First-principles data

PbTiBr$_{6}$ (space group R3), 2D form, 2-layer
functional: PBE+D3(BJ)
remark: doubtful
ionization potential: 6.85 eV

CaF$_{2}$, thin film exposing the (010) face, thickness ≈ 8 Å
functional: PBE0@PBE
CBM depth below vacuum: 1.46 eV

Cu, neutral monovacancy (V$_{Cu}$), 27-site supercell, all Δμ = 0 relative to the elemental phases
functional: MACE-MPA-0 (machine-learned potential)
defect formation energy: 1.07 eV
lab value: Cu (Fm-3m): vacancy formation energy 1.17 eV (formation entropy assumed 1.5k, dilatometry and X-ray diffraction)

WMoTe4 (space group P-6m2), neutral W-on-Mo antisite, 24-atom cell
functional: HSEsol
calculated largest energy gap near the Fermi level: 1.186 eV
calculated energy gap between occupied and unoccupied states: 1.186 eV

gamma-InSe (space group R3m), sheet, 3 layers
functional: r2SCAN+rVV10
CBM depth below vacuum: 4.61 eV
lab value: InSe (layered, R3m): electron affinity 4.45 eV (few layers)

3R-MoS$_{2}$
functional: PBE+D3(BJ)
directionally averaged hole effective mass (harmonic mean): 0.683 mₑ
lab value: MoS2 (2H, P63/mmc): hole mass 0.8 m_e (in the basal plane, 20 K, ARPES)

ordered Ba$_{0.5}$Sr$_{0.5}$ZrO$_{3}$ (space group P4/mmm)
functional: optB88-vdW
average volume per atom: 14.8 A^3/atom

KScO$_{2}$ (space group R-3m)
functional: DFT-PBE
calculated largest energy gap near the Fermi level: 3.727 eV
calculated energy gap between occupied and unoccupied states: 3.727 eV